Task: estimate the optB88-vdW result for Zn7S4Se3 [R3m] (-1.2% biaxial strain in the (0001) plane).
Answer: calculated band gap 1.29 eV

Task: estimate the DFT-PBEsol result for Sb2RuAlO6 [C2/m, #12] (under 3 GPa pressure).
Answer: distance from aluminum to the furthest atom in its first coordination sphere 1.950 angstrom and ΔV/V_0 -2.007 %

Task: estimate the DFT-PBE result for HfSiC2 [P3m1, #156].
Answer: mass density 7.219 g/cm3, mean NN distance 1.992 angstrom, lattice constant a 3.319 angstrom, c-axis lattice parameter 11.12 angstrom and average distance from the Hf site to its 4 nearest neighbors 2.130 angstrom

Task: estimate the DFT-PBEsol result for Ta2SiGe [Pmm2, #25] ([010] axis strained by +1.5%, remaining dimensions unchanged).
Answer: density of states within about 0.2 eV of the Fermi energy 0.360 states/eV per atom, ⟨v_F⟩ 7.012 10⁵ m/s, E_strained − E_unstrained 3.618 meV/atom and uniaxial stress (tension positive) 4.766 GPa

Q: What does SevenNet-0 (machine-learned potential) give for MgAg [P3m1, #156]?
A: The G_H is 17.43 GPa, the Young's modulus (Voigt–Reuss–Hill average) is 47.34 GPa, the C11 is 73.48 GPa, the C12 is 47.47 GPa, the C13 is 40.90 GPa and the C33 is 97.28 GPa.

Q: What does PET-OMAD-S (machine-learned potential) give for Sb4Se3Te3 [C2, #5] (remark: without LO-TO splitting)?
A: The highest-frequency Γ mode without LO–TO splitting is 183 cm^-1.

Task: estimate the DFT-PBEsol result for Zr2TaCo2Si3 [Cmc21, #36] ((001)-plane biaxial strain: +1.6%).
Answer: lattice constant a 3.793 angstrom, lattice constant b 10.03 angstrom, c-axis lattice parameter 12.51 angstrom, mass density 7.892 g/cm3, mean NN distance 2.425 angstrom and shortest center-to-vertex distance in the Zr coordination polyhedron 2.615 angstrom

Task: estimate the DFT (r2SCAN) result for EuVSe4 [I41/amd, #141].
Answer: magnetic moment per atom 1.01 Bohr magnetons per atom

Experimentally, Al0.2Ga0.8As (alloy, F-43m) has a band gap of 1.76 eV (film, low temperature, -400 mV bias, photocurrent onset).
Q: What does PBE0@PBE give for Ga4AlAs5 [Imm2, #44]?
A: The calculated band gap is 2.07 eV.

Q: What does hybrid DFT (HSE06) give for Sn3PtS8 [R-3m]?
A: The calculated band gap is 1.89 eV.

Q: What does PET-OMat-S (machine-learned potential) give for AsAl2BN4 [Pm, #6]?
A: The G_H is 60.46 GPa, the Young's modulus (Voigt–Reuss–Hill average) is 163.0 GPa, the Poisson's ratio (Hill) is 0.348, the v_L (polycrystal) is 7.886 km s⁻¹, the v_t (polycrystal) is 3.810 km s⁻¹ and the elastic-constant Debye temperature T_D is 596.7 K.

Task: estimate the HSE03 result for VF2 [P42/mnm, #136] ((001)-plane biaxial strain: +1%).
Answer: magnetic moment per atom 1.00 Bohr magnetons per atom

Q: What does DFT-PBEsol give for elpasolite Cs2NaBiF6?
A: The softest optical mode frequency at q = 0 (negative if unstable) is 46.97 cm^-1.

Q: What does EAM (force field) give for Pt3Pd5 [Cmm2, #35]?
A: The V/N is 14.7 Å³/atom.

Measurements on MgV2O6 (C2/m) at ambient pressure find a highest zone-centre phonon of 925 cm⁻¹ (powder, Raman).
Q: What does DFT-PBEsol give for MgV2O6 [C2/m, #12] (under 2 GPa pressure) (remark: without LO-TO splitting)?
A: The highest-frequency Γ mode without LO–TO splitting is 925 cm^-1.

Task: estimate the DFT-PBEsol result for a sheet of HfVS4 (on the lattice of HfVSe4).
Answer: density of states within about 0.2 eV of the Fermi energy 0.569 states/eV per atom, spin polarisation of the electronic states near the Fermi level 97.89 % and largest atomic spin magnetic moment 1.007 μ_B

Q: What does DFT (LDA) give for B5P3As2 [R3m, #160] ((0001)-plane biaxial strain: +2%)?
A: The V/N is 12.5 Å³/atom.

Task: estimate the DFT (r2SCAN) result for NaBiHf2O6 [P4/mmm, #123] (under 20 GPa pressure).
Answer: ΔV/V_0 -8.729 %

Q: What does HSE06@PBE give for Li4SrTe2Br2 [P4/mmm, #123]?
A: The calculated minimum vertical band gap is 3.162 eV.

Task: estimate the DFT-PBEsol result for LuScTa2O8 [P2] (-0.75% biaxial strain in the (001) plane).
Answer: V/N 11.8 Å³/atom

Q: What does DFT-PBE give for Ca2NH [P-3m1]?
A: The lattice constant a is 3.514 angstrom, the c-axis lattice parameter is 6.178 angstrom, the mass density is 2.392 g/cm3, the mean NN distance is 2.479 angstrom, the shortest center-to-vertex distance in the H coordination polyhedron is 2.717 angstrom and the distance from hydrogen to the furthest atom in its first coordination sphere is 2.717 angstrom.

Task: estimate the PBE+D3(BJ) result for Ga2SeS [R3m, #160].
Answer: V/N 23.1 Å³/atom

Task: estimate the PET-OMat-S (machine-learned potential) result for Ti3Cu [Pm-3n].
Answer: G_H 61.48 GPa, Young's modulus (Voigt–Reuss–Hill average) 156.5 GPa, C11 226.1 GPa, C12 59.07 GPa, C44 50.00 GPa and Poisson's ratio (Hill) 0.273

Q: What does DFT-PBEsol give for BaSrBiCl [P4/mmm, #123] (remark: without LO-TO splitting)?
A: The highest-frequency Γ mode without LO–TO splitting is 126 cm^-1.